Simulation summary

In experiments on unstrained AlP (F-43m), the band gap is 2.45 eV (300 K). Calculations on zinc-blende AlP (ε$_{biax}$ = +1.6% in the (111) plane, all other strains zero) with GW (G0W0@PBE) yield a theoretical band gap E$_{g}$ of 2.31 eV.
With DFT-PBEsol, we obtain for BiScO3 in R3c (on the lattice of BiFeO3) a theoretical band gap E$_{g}$ of 2.97 eV.
Calculations on rhombohedral Sn$_{2}$CdZnO$_{6}$ in #146 with DFT-PBE yield a theoretical band gap E$_{g}$ of 1.07 eV.
With DFT-PBE, we obtain for tetragonal TiBa$_{3}$O$_{5}$ in #140 (biaxial ε$_{∥}$ = -0.5%, (110) plane) (remark: doubtful) a m$_{e}$* of 1.50 m_0.
With PET-OMAD-S+D3(BJ) (machine-learned potential), we obtain for monoclinic SnGeSiN$_{4}$ in #6 a minimum optical phonon frequency ω$_{min}$ at the Γ point (imaginary modes negative) of 84.50 cm^-1.
Calculations on orthorhombic AgCoVY in #38 with DFT-PBE yield a formation enthalpy of 0.20 eV atom⁻¹.
Calculations on tetragonal Ni$_{6}$FeMn in #123 (biaxial ε$_{∥}$ = +0.75%, (001) plane) with MEAM (force field) yield an atomic volume of 11.3 A^3/atom.
Calculations on hexagonal MgCuO2 in No. 187 with AM05 yield a minimum optical phonon frequency ω$_{min}$ at the Γ point (imaginary modes negative) of 219.6 cm^-1.
With r2SCAN+D3(BJ), we obtain for trigonal Ga$_{3}$InS$_{4}$ in #156 (biaxial ε$_{∥}$ = +1%, (0001) plane) a strain component in the direction normal to (0001) of -0.574 %.
Calculations on InAl2N3 in Cmc21 with DFT-PBE yield a theoretical band gap E$_{g}$ of 2.30 eV.
With DFT-PBE, we obtain for rhombohedral NbNaO$_{3}$ in #161 (ε_[0001] = +1.5%, uniaxial) (remark: doubtful) a directionally averaged hole effective mass (harmonic mean) of 2.787 m_0.
Calculations on GeSi7 in P-43m (-2.25% biaxial strain in the (001) plane) with DFT-PBEsol yield an atomic volume of 19.8 A^3/atom.
Experimentally, SrO (Fm-3m) has a band gap of 5.77 eV. Calculations on rock-salt SrO in Fm-3m with MS2 yield a theoretical band gap E$_{g}$ of 3.58 eV.
Calculations on HfSiC2 in R3m with DFT-PBEsol (remark: without LO-TO splitting) yield a highest phonon wavenumber at q = 0 (without LO–TO splitting) of 780 cm^-1.
When WO3 (P4/ncc) is measured, the volume is 13.74 Å³/atom (diffraction). With DFT-PBE, we obtain for tetragonal WO$_{3}$ in #130 an atomic volume of 14.2 A^3/atom.
With MS2, we obtain for GaAlN2 in P3m1 a directionally averaged hole effective mass (harmonic mean) of 0.596 m_0.